Calculated properties

CoPt3 (space group I4/mmm, tetragonal)
functional: BEEF-vdW
N(E) within ~0.2 eV of EF: 1.241 states/eV per atom
average vF: 3.181 10⁵ m/s
spin polarization near the Fermi level: -30.33 %
max. atomic spin moment ms: 1.955 Bohr magnetons
experiment: CoPt3 (Pm-3m): ordered moment = 1.64 μB (for Co, polarized neutron diffraction)